Comparing methods with experiment: lattice constant c

Ni2Ga (P63/mmc)
- expt.: 4.97 Å (B8)
- calculated, DFT (PBE): 5.035 Å
- calculated, DFT (PBEsol): 4.952 Å

Th2N2Te (I4/mmm)
- expt.: 13.014 Å (X-ray diffraction)
- calculated, DFT (r2SCAN): 13.18 Å

hexagonal CrH
- expt.: 4.433 Å (powder, 8 K, neutron diffraction)
- calculated, PBE0: 4.742 Å
- calculated, DFT (PBEsol): 4.298 Å
- calculated, DFT-LDA: 4.264 Å

TiAs (P63/mmc)
- expt.: 12.05 Å (B_i)
- expt.: 12.06 Å (powder)
- expt.: 12.056 Å (hexagonal TiP-type, 300 K, powder XRD)
- expt.: 12.092 Å (powder XRD)
- calculated, DFT (r2SCAN): 12.04 Å
- calculated, DFT (PBEsol): 11.97 Å
- calculated, DFT (PBE): 12.1 Å